## V3S (I-42m)
r2SCAN meta-GGA results
volume per atom: 12.5 Å3/atom
experiment: volume = 12.86 Å³/atom (diffraction)

## ZrRhAs (P4/nmm, no. 129)
HSE06 hybrid DFT results
volume per atom: 19.7 Å3/atom

## ZrTiSi (Pnma, no. 62)
DFT (PBEsol) results
volume per atom: 17.2 Å3/atom

## Mn2Fe5Pd3 (P2/m, no. 10)
DFT (PBEsol) results
remark: doubtful
volume per atom: 12.2 Å3/atom

## C2H6Zn (P2_1/c, no. 14)
PET-MAD-S 1.6+D3(BJ) (machine-learned potential) results
volume per atom: 9.5 Å3/atom

## AlBiTe (Pnma, no. 62)
r2SCAN meta-GGA results
volume per atom: 33.1 Å3/atom

## Ta2Sn2S6TeSe (Cm, no. 8)
HSE06 hybrid DFT results
volume per atom: 27.5 Å3/atom

## Rh3PtCu4 (P2/m)
PET-OMat-S (machine-learned potential) results
volume per atom: 13.3 Å3/atom

## Ti2Si5C7 (R3m, no. 160), ε_biax = -2.25% in the (0001) plane
DFT (PBEsol) results
volume per atom: 10.7 Å3/atom

## C6H4S4 (P-1, no. 2), at a pressure of 1 GPa
HSE06+D3(BJ) results
volume per atom: 13.1 Å3/atom
experiment: C6H4S4 (P-1) at ambient pressure: volume = 14.46 Å³/atom (100 K, diffraction)

## MgCeNi2P2 (P-3m1)
r2SCAN meta-GGA results
volume per atom: 15.6 Å3/atom

## PdPb (Pnma, no. 62)
PET-OMat-S (machine-learned potential) results
volume per atom: 21.9 Å3/atom